Computed values

According to GFN1-xTB (tight binding), Al6P4AsSb (space group Cm, No. 8) (remark: without LO-TO splitting) has a highest Γ-point phonon frequency of 421 1/cm.
At the MACE-MPA-0 (machine-learned potential) level, Ir3In (space group Pm-3m, No. 221) shows a lowest q = 0 optical phonon frequency ν_opt (minus sign if imaginary) of 66.41 1/cm.
At the PBEsol level, Ge2SiN4 (space group Cc, No. 9) (+1.12% [010]/[001] shear strain) shows an energy relative to the unstrained structure of 0.396 meV atom⁻¹ and a shear stress of 1.082 GPa.
According to SevenNet-0+D3(BJ) (machine-learned potential), Li6LaYBi4 (space group P2/m, No. 10) has an average volume per atom of 22.5 Å³/atom.
At the LDA level, MoSTe (space group P63mc, No. 186) shows an average volume per atom of 20.1 Å³/atom.
At the r2SCAN level, CoNi3Ge2Si2 (space group Pm, No. 6) (+1% [001] uniaxial strain) shows a cell parameter a of 5.283 Å, a unit-cell edge length b of 3.250 Å, a unit-cell edge length c of 5.820 Å, a ρ_calc of 7.252 g/cc, a mean nearest-neighbor separation of 2.293 Å and a distance from cobalt to the closest atom in its first coordination shell of 2.240 Å.
According to PBE+D3(BJ), D019 Mg0.25Cd0.75 has a density of states at the Fermi energy of 0.266 states/eV per atom.
According to HSE03, 1T-Li2MnO2 (+1.5% [0001] uniaxial strain) has a calculated bandgap of 3.60 eV.
According to MACE-MPA-0 (machine-learned potential), ordered PbHf0.5Ti0.5O3 (space group P4mm, No. 99) has an average volume per atom of 13.8 Å³/atom.
According to GW (G0W0@LDA), rock-salt sodium iodide ((001) biaxial strain, ε = -1.2%) has a calculated bandgap of 5.70 eV. Measurements on unstrained NaI (rock salt, Fm-3m) find a band gap of 5.9 eV (mostly low-temperature values).
According to PBEsol, Ti3SiO8 (space group P2/m, No. 10) has an average electron effective mass of 0.94 m_e.
According to PBEsol, B2 FeCo (space group Pm-3m, No. 221) (remark: without LO-TO splitting) has a highest Γ-point phonon frequency of 258 1/cm.
At the PBEsol level, a 2D sheet of ordered W0.5Mo0.5STe (in-plane strain: +2%, biaxial) (remark: doubtful) shows an ionization potential (IP) of 5.09 eV.
According to PBEsol, GeSi2O6 (space group C222, No. 21) (-1% [100] uniaxial strain) has a calculated bandgap of 4.24 eV.
At the PBE level, Ti2Mn3Si (space group P63/mmc, No. 194) shows an average volume per atom of 12.8 Å³/atom.
At the SevenNet-l3i5 (machine-learned potential) level, chalcopyrite zinc tin diarsenide (space group I-42d, No. 122) shows an average volume per atom of 26.4 Å³/atom. Measurements on it find a volume of 25.04 Å³/atom (diffraction).